Calculated properties

crystal, symmetry, case, method, result, observed
GaAl2N3, I-4m2, +1.6% uniaxial strain along [100], B3LYP, theoretical lowest direct bandgap 4.992 eV, "GaAl2N3 (alloy, P63mc): band gap = 4.87 eV (film, optical transmittance and reflectance)"
BaSr3Cl4I4, I4mm, -, HSE06 hybrid DFT, theoretical lowest direct bandgap 3.921 eV, -
IrBaAgH₆, No. 216, -, r2SCAN meta-GGA, theoretical lowest direct bandgap 3.658 eV, -
SiGe3O8, P-4, +2.4% biaxial strain in the (001) plane, HSE06 hybrid DFT, theoretical lowest direct bandgap 6.167 eV; strain energy E_s 2.434 meV/atom; mean in-plane stress σ_∥ (positive = tensile) 1.013 GPa, -
Lu₂O₂Te, No. 164, -1% (101̄0) biaxial strain, r2SCAN+D4, theoretical lowest direct bandgap 0.811 eV, -
TiNBr, No. 166, "uniaxially strained by -3% along [112̄0], zero transverse strain", HSE06+D3(BJ), theoretical lowest direct bandgap 2.135 eV; strain energy E_s 8.902 meV/atom; uniaxial tensile stress (negative in compression) -6.442 GPa, -
TlKS₃, No. 36, "[001], [010] shear strain component = +2.25%", GW (G₀W₀@HSE06), theoretical lowest direct bandgap 2.317 eV, -
GaInS₃, No. 36, "(010) in-plane biaxial strain of +1.5%, no out-of-plane cell relaxation", MS-B86bl, theoretical lowest direct bandgap 2.123 eV, unstrained GaInS3 (P61): band gap = 2.73 eV (imaging spectroscopic ellipsometry)